formula & symmetry & case & method & result & experimental value \\
\hline
Dy1 Pt2 Si1 Zn1 & P4/nmm, tetragonal & - & PBE & formation enthalpy -0.96 eV/atom & - \\
Cr2BrCl3 & Pm & double counting: following, kelvin: 600 & PBEsol+DMFT at 600 K, paramagnetic & paramagnetic bandgap Eg calculated with DMFT 1.6 eV; largest PM-state long-lived site magnetic moment along one axis calculated with DMFT 4.0 μB; largest DMFT instantaneous local moment m_inst along the spin quantisation axis 4.04 μB & - \\
Bi2NBr2F & Pm & - & HSE06 & calculated direct gap Eg^dir 2.51 eV & - \\
Co1 Cr1 I4 & Pc, monoclinic & - & r2SCAN+U+rVV10 & current spin polarization P (maximized over direction) 0.0 %; largest altermagnetic splitting between spin-up and spin-down bands 0.00 eV; average altermagnetic spin splitting 0.000 eV; stabilization energy of the best altermagnetic state over the best non-altermagnetic state -0.3 meV per magnetic atom & - \\
Eu2 H7 Re1 & Fmm2, orthorhombic & - & r2SCAN & maximum local magnetic moment 6.63 μB; volume magnetization μ0M 1.40 T; energy advantage of parallel spin alignment over the best alternative arrangement 12 meV per magnetic atom & - \\
Cr1 Lu1 O4 & I4_1/amd, tetragonal & - & r2SCAN+U & mass per unit volume 6.39 g/cm³ & - \\
B4 Fe1 Gd1 & Cmmm, orthorhombic & - & r2SCAN & Young's modulus E 415 GPa & - \\
Cs3LiPb4 & R3m & - & PBE & net magnetization 0.00 μ_B/atom & - \\
orthorhombic BeSiN2 & Pna2_1, orthorhombic & - & diffusion Monte Carlo on cohesion (with LDA's fixed nodes) & DMC cohesive energy 5.87 eV/atom & - \\
H5 O4 P1 & P1, triclinic & - & r2SCAN+rVV10 & calculated direct gap Eg^dir 7.15 eV & - \\
ThCr2Si2-type SrCo2P2 & - & - & PBE & calculated VBM–CBM gap 0.00 eV & - \\
Hf1 Sb4 Zr4 & Cmcm, orthorhombic & - & PBEsol, harmonic & lowest Γ-point optical phonon frequency (PBEsol, negative if imaginary) 57 cm-1; highest Γ-point phonon frequency without LO-TO splitting (PBEsol) 258 cm-1; PBEsol frequency of the softest cell-doubling mode (negative values denote imaginary modes) 44 cm-1; largest imaginary phonon frequency from PBEsol (shown as negative, 0 if none) 0 cm-1; upper edge of the PBEsol phonon spectrum 258 cm-1; average phonon frequency (PBEsol) 139 cm-1 & - \\
Al3 Pt1 Sc2 & P6_3/mmc, hexagonal & - & r2SCAN & cell volume per atom 17.2 Å³ per atom & - \\
Au1 Ga1 Li2 & F-43m, cubic & - & r2SCAN & cell volume per atom 14.7 Å³ per atom & volume = 14.81 Å³/atom (diffraction) \\
Ca2 Cr1 O6 Os1 & R-3, rhombohedral & - & r2SCAN & formation enthalpy -2.42 eV/atom & - \\
Ba1 Co2 Ge2 & I4/mmm, tetragonal & - & r2SCAN & maximum local magnetic moment 1.30 μB; volume magnetization μ0M 0.00 T; spin polarization ratio at the Fermi energy (absolute value) 0.0 %; energy advantage of parallel spin alignment over the best alternative arrangement -26 meV per magnetic atom & - \\